MoO3 [P63], +1.2% biaxial strain in the (10-10) plane
functional: r2SCAN+SOC
cell volume per atom: 12 Å³ per atom
measured: unstrained MoO3 (Pnma): volume 12.69 Å³/atom (diffraction)

ordered HgSe0.6Te0.4 [Imm2]
functional: M08-SO
calculated bandgap energy: 0.7 eV

NaScPb2O6 [R3], +1% biaxial strain in the (10-10) plane, other dimensions held
functional: MACE-MPA-0 (machine-learned potential)
strain energy: 1.766 meV per atom
average of the two in-plane principal stresses (tension taken as positive): 1.981 GPa

SnCu3 [Pm-3m]
functional: DFT-r2SCAN
density ρ: 9.149 g cm⁻³
average nearest-neighbor distance: 2.708 angstrom
lattice parameter along the a axis: 3.829 angstrom
average nearest-neighbor distance at the 12-coordinate Sn site: 2.708 angstrom
measured: SnCu3 (orthorhombic Cu3Ti type, Pmmn): density 8.9 g/cm³

AlSnY2C [P4/mmm]
functional: PET-OMat-S (machine-learned potential)
remark: without LO-TO splitting
highest optical phonon frequency at Γ: 648 cm-1

TiCs2Br5I [I4mm], -1% biaxial strain in the (110) plane
functional: DFT-PBEsol
cell volume per atom: 34 Å³ per atom

ordered In0.2Ga0.4Al0.4P [Imm2]
functional: DFT-PBEsol
remark: doubtful
CBM effective mass: 0.35 m₀

ordered Hf0.5Ti0.5N [R-3m]
functional: PBEsol+DMFT
max. long-lived d moment (PM state): 0.120 μB
max. instantaneous d moment: 1.445 μB
mass enhancement factor: 1.167

ScAgS2 [P-4m2]
functional: MACE-MPA-0+D3(BJ) (machine-learned potential)
cell volume per atom: 24 Å³ per atom

ordered MgSe0.25Te0.75 [R3m], -2.4% biaxial strain in the (0001) plane
functional: G0W0+BSE
real part of the complex refractive index at 589 nm with excitonic effects: 2.416

ordered Ta0.5Nb0.5WMo4 [P-1], +2.4% biaxial strain in the (100) plane, other dimensions held
functional: DFT-r2SCAN
average nearest-neighbor distance: 2.760 angstrom
shortest bond length from Ta to its first coordination sphere: 2.787 angstrom
longest center-to-vertex distance in the Ta coordination polyhedron: 2.845 angstrom

Na4OCl2 [I4/mmm]
functional: DFT (LDA)
CBM effective mass: 0.36 m₀

Ni6ZrHf2Sc3 [C2/m]
functional: DFT-r2SCAN
calculated bandgap energy: 0.0 eV

NbHfSi2C4 [P3m1]
functional: DFT-HSE06
min. optical phonon freq. at Γ (imag. as negative): 61.14 cm-1

KSrAs [F-43m]
functional: MS2
cell volume per atom: 36 Å³ per atom

ZnCu2Cl4 [P-42m]
functional: r2SCAN+SOC
cell volume per atom: 21 Å³ per atom

AlGaCaS4 [Cmcm]
functional: r2SCAN+rVV10
cell volume per atom: 23 Å³ per atom

SbTaO4 [I41/a]
functional: DFT-PBEsol
CBM effective mass: 0.82 m₀

cubic perovskite SrSiO3, +1.5% uniaxial strain along [110]
functional: DFT-PBEsol
strain energy: 2.583 meV per atom
σ (uniaxial, tension positive): 5.695 GPa

BiCa2ScO6 [R3], +2.25% shear strain between [0001] and [11-20]
functional: DFT-r2SCAN
remark: without LO-TO splitting
highest optical phonon frequency at Γ: 675 cm-1

Cu2Ni3Y [P6/mmm]
functional: DFT-r2SCAN
mean density of states in a window of roughly ±0.2 eV centred on EF: 0.651 states/eV per atom

MgZnSe2 [R3m], at 3 GPa
functional: PBEsol+D3(BJ)
calculated direct band gap: 1.710 eV

Si5C3 [R3m]
functional: DFT-PBEsol
cell volume per atom: 12 Å³ per atom

SrGe2Te3 [P-3m1]
functional: DFT-PBEsol
direction-averaged hole mass mh (harmonic mean): 0.234 m₀
Hill shear modulus: 31.97 GPa
isotropic Young's modulus in the Voigt–Reuss–Hill (VRH) scheme: 78.33 GPa
C11: 85.43 GPa
C12: 17.22 GPa